First-principles data

Ni2Si (dinickel silicide) (space group Fm-3m), lattice fixed to that of Ir2Si; PBEsol+DMFT; largest local d moment surviving at long times in the paramagnet: 0.090 Bohr magnetons; maximum short-time (τ = 0) d-shell moment: 1.015 Bohr magnetons; ratio of the quasiparticle effective mass to the band mass: 1.415
Cd4SSe2Te (space group R3m); AM05 (remark: doubtful: the gap is so narrow that the bands may be crossed or inverted); computed band gap E_g: 0.03 eV
Lu4NO3 (space group Pm-3m); HSE; D(E) averaged from about 0.2 eV below to about 0.2 eV above E_F: 0.228 states/eV per atom; Voigt–Reuss–Hill shear modulus: 105.2 GPa; Young's modulus (Voigt–Reuss–Hill average): 260.7 GPa; elastic stiffness constant C11: 362.1 GPa; elastic stiffness constant C12: 68.36 GPa; elastic stiffness constant C44: 84.00 GPa
LaCuOS (space group P4/nmm); HSE; computed direct gap E_g,dir: 2.984 eV; vs measured: band gap 3.1 eV (298 K)
HfPt3S8 (space group P-3m1), -3% equibiaxial strain in (0001); r2SCAN+D3(BJ); volume: 19.2 Å3/atom
cubic TiS2 (space group Fd-3m), -1.5% biaxial strain in the (110) plane; GGA-PBEsol; volume: 18.2 Å3/atom; vs measured: unstrained TiS2 (C2/m): volume 39.12 Å³/atom (diffraction)
Mg7Se2Te5 (space group R3m); r2SCAN+D3(BJ)+SOC (remark: doubtful: it includes the strain energy of another functional's geometry); enthalpy of formation: -1.13 eV/atom
Ti3Pt (space group Pm-3n), -1% equibiaxial strain in (111); MEAM (force field) (remark: without LO-TO splitting); highest phonon wavenumber at q = 0 (without LO–TO splitting): 375 cm⁻¹